monoclinic O$_{5}$TeZn$_{2}$ (No. 15), temperature: 300 / Boltzmann equation in PET-MAD, on a structure that the potential relaxed and DFT didn't / fractional contribution of the wave-like channel to κ$_{ph}$ at T = 300 K from the BTE using a machine-learning potential (MLP): 15.60 % / τ$_{4ph}$⁻¹/τ$_{tot}$⁻¹ for heat-carrying phonons at T = 300 K (machine-learned potential, Boltzmann equation): 16.0 % / mean free path above which phonons carry half of the heat at 300 K (Boltzmann transport, machine-learned potential): 10.5 nm / 300 K lattice thermal conductivity (LTC) along a from the Peierls–Boltzmann equation using a machine-learned potential: 2.67 W/(m K) / lattice thermal conductivity along the b axis at 300 K from the Boltzmann transport equation with a machine-learning potential: 2.37 W/(m K) / lattice thermal conductivity along [001] at 300 K obtained by solving the BTE with MLIP force constants: 3.70 W/(m K)
cubic antiperovskite Ca$_{3}$NP / r2SCAN / net spin moment: 0.0 μB per atom
tetragonal BaSSe$_{2}$ (No. 113) / strained cells' levels (r2SCAN, without spin-orbit coupling) / electron DP constant: 0.6 eV
trigonal Ga$_{2}$H$_{2}$La (No. 164), (10$\bar{1}$1) face / r2SCAN / surface energy σ: 0.7 J/m2
kesterite Ag$_{2}$SnTe$_{4}$Zn / r2SCAN+rVV10 / r2SCAN phonon thermal conductivity in the a direction at 300 K from Boltzmann transport theory: 1.48 W/(m K) / component of the lattice thermal conductivity tensor along b at 300 K (DFT-r2SCAN, BTE): 1.48 W/(m K) / lattice thermal conductivity along the c axis at 300 K (BTE, r2SCAN): 1.41 W/(m K) / phonon mean free path at 50% cumulative lattice thermal conductivity at 300 K (BTE, r2SCAN): 63.4 nm / average lattice thermal conductivity κ$_{L}$ at 300 K without isotope scattering (Boltzmann transport equation, r2SCAN): 1.46 W/(m K) / r2SCAN BTE 4ph share of heat-carrying phonon scattering at T = 300 K: 30.0 %
tetragonal CuGaMg$_{2}$Se$_{4}$ (No. 121) / an optimally tuned hybrid (PBE-based) / tuned percentage of short-range HF exchange: 28.1 % / quadratic spread of the Wannier function used to tune the functional: 0.70 Å²
monoclinic MnSe$_{4}$Zr$_{2}$ (No. 12), (001) face / r2SCAN / WF: 4.1 eV
monoclinic CrTe$_{4}$V$_{2}$ (No. 8) / r2SCAN+rVV10, for the best-conducting or the mean polarisation (remark: above a zero of ε1 at 0.40 eV that is too damped to count) / E$_{pl}$ of the lowest plasmon mode (best-conducting or average polarization): 17.76 eV
orthorhombic GaMnS$_{4}$Sc (No. 74) / r2SCAN / crystal density: 3.52 g/cm^3 / energy relative to competing phases: 43 meV atom⁻¹ / cohesion energy: 4.49 eV atom⁻¹
hexagonal Ba$_{3}$Nb$_{2}$O$_{9}$Sr (No. 176) / HSE06 / computed minimum direct energy gap: 5.19 eV
LuAuO2 (R-3m), temperature: 300, mass of: Au, mass: 63.5 / Boltzmann equation in r2SCAN, with Au's mass set to 63.5 / average lattice thermal conductivity at 300 K (BTE, r2SCAN) with the atomic mass of one element changed: 11.61 W/(m K) / phonon thermal conductivity κ$_{ph}$ in the highest-κ direction at 300 K, from the Boltzmann equation with r2SCAN and a modified mass for one element: 11.61 W/(m K) / lattice thermal conductivity along the least conductive direction at 300 K (BTE, r2SCAN, one element's atomic mass modified): 11.61 W/(m K) / r2SCAN-BTE phonon thermal conductivity anisotropy factor (highest/lowest direction) at 300 K after changing the atomic mass of one element: 1.00 / isotopically pure average lattice thermal conductivity at 300 K (r2SCAN, BTE, one element's mass changed): 11.61 W/(m K) / mean fractional linewidth ⟨Γ/ω⟩ at T = 300 K from the phonon BTE (r2SCAN, one element assigned a different mass): 3.29 %
monoclinic Hg$_{2}$SeTe$_{3}$Zn$_{2}$ (No. 5) / r2SCAN+rVV10 / crystal density: 6.95 g/cm^3 / cohesion energy: 2.27 eV atom⁻¹
chalcopyrite silver aluminum sulfide / TASK / computed E$_{g}$^dir − E$_{g}$ (TASK): 0.00 eV
tetragonal SbSnTi$_{4}$ (No. 107) / r2SCAN / mean atomic volume: 19 Å^3/atom
YVFe11 (Imm2) / r2SCAN+DMFT at 600 K with a fixed double counting / change in resistivity ρ on lowering the assumed scattering rate from Γ to Γ/10: 7 % / paramagnetic DMFT electronic thermal conductivity at 600 K: 14.8 W/(m K)
rutile germanium dioxide / r2SCAN / crystal density: 6.22 g/cm^3 / energy relative to competing phases: -472 meV atom⁻¹ / cohesion energy: 5.00 eV atom⁻¹ [experiment: density 6.24 g/cm³ (tetragonal), cohesive energy 4.9919 eV per atom (tetragonal, 0 K)]
CuCrVS4 (Imma) / r2SCAN / largest site-resolved magnetic moment: 2.74 Bohr magnetons / saturation magnetisation μ_0M_s: 0.39 T / spin polarization ratio at the Fermi energy (absolute value): 80 % / energy gain of the FM state over the most stable alternative spin configuration: 25 meV per magnetic atom
cubic Cd$_{6}$O$_{8}$Rh (No. 225) / HSE06 / computed minimum direct energy gap: 1.18 eV
tetragonal platinum(II) sulfide (No. 84) / r2SCAN / modulus of rigidity: 56 GPa / modulus of elasticity: 150 GPa
orthorhombic Cd$_{2}$MgTe$_{3}$ (No. 44), temperature: 600, bands: hse06, carriers: electrons, doping: 19 / phonons at Γ and the response to a field (r2SCAN+rVV10) / static relative permittivity supplied to AMSET: 9.2 / polar phonon effective energy ħω_eff: 22 meV
trigonal zinc thiogallate (No. 164) / HSE06+D3 / computed E$_{g}$: 1.6 eV
rhombohedral NOTi$_{3}$ (No. 161) / Meep, on r2SCAN / wire-grid extinction ratio (ER) at λ = 248 nm: 22.2 dB / optical transmission through the wire-grid polarizer (WGP) at 248 nm: 45 %
LiAsO3 (C2/c) / HSE06 / mean atomic volume: 13 Å^3/atom [experiment: volume 11.80 Å³/atom (diffraction)]
hexagonal Pb$_{3}$Zr$_{5}$ (No. 193), (11$\bar{2}$2) face / r2SCAN / surface energy σ: 1.4 J/m2